| crystal | symmetry | system | functional | remark | result | measured |
|---|---|---|---|---|---|---|
| Sn3S5Te | Cm | on the lattice of W3S5Te | mBEEF | - | density of states within about 0.2 eV of the Fermi energy 0.304 states/eV per atom | - |
| Hf2TiSe4S2 | C2/m | - | r2SCAN+D3(BJ) | - | cell volume per atom 23.3 Å3/atom | - |
| ordered LuCl1.5I1.5 | P-6 | on the lattice of La2Cl3I3 | HSE06 | - | calculated band gap E_g 4.03 eV | - |
| ordered Sn0.25Si0.75 | Pmma | -2% uniaxial strain along [001] | optB86b-vdW | - | density of states within about 0.2 eV of the Fermi energy 0.110 states/eV per atom | - |
| MnFe2Co3 | P4/mmm | - | HSE06 | - | single-crystal elastic constant C13 83.89 GPa; single-crystal elastic constant C33 253.8 GPa; single-crystal elastic constant C44 144.6 GPa; largest single-site spin moment (m_max) 3.677 Bohr magnetons; polycrystalline Poisson's ratio ν (Hill average) 0.178; longitudinal wave velocity of the polycrystalline aggregate 6.097 km s⁻¹ | - |
| RuAl2 | Fddd | - | r2SCAN | - | cell parameter a 4.704 Å; b 7.977 Å; c-axis lattice parameter 8.782 Å; density 6.250 g/cm3; ⟨d_NN⟩ 2.569 Å | a = 4.716, b = 8.011, c = 8.788 Å (powder, X-ray Rietveld refinement, on the paper's own axes), density = 6.206 g/cm³ (X-ray) |
| MgCu2Zn4 | I4/mmm | - | PET-OMAD-S (machine-learned potential) | - | cell volume per atom 14.0 Å3/atom | - |
| Ti2RuZn | P4/mmm | +2% uniaxial strain along [001] | PET-OMAD-S (machine-learned potential) | - | ΔE vs. the undeformed cell 2.353 meV atom⁻¹; uniaxial stress (+ tensile, − compressive) 2.583 GPa | - |
| HfRh2Fe | P4/mmm | - | r2SCAN | not the ground state | density 12.11 g/cm3; ⟨d_NN⟩ 2.716 Å; cell parameter a 4.147 Å; c-axis lattice parameter 3.509 Å; average distance from the Fe site to its 12 nearest neighbors 2.789 Å | - |
| In4GaBP6 | C222 | - | PBEsol | - | longitudinal wave velocity of the polycrystalline aggregate 5.322 km s⁻¹; transverse acoustic velocity v_T in polycrystalline form 2.917 km s⁻¹; Θ_D (elastic) 347.2 K | - |
| CoWF6 | R-3 | - | PET-OMat-S (machine-learned potential) | - | lowest optical phonon frequency at Γ (imaginary shown as negative) 93.32 cm-1 | - |
| Sb2S3 | P21/c | +0.8% biaxial strain in the (010) plane | r2SCAN+D3(BJ) | - | distance from Sb to its farthest first-shell neighbor 2.523 Å; out-of-plane strain normal to (010) -0.444 % | - |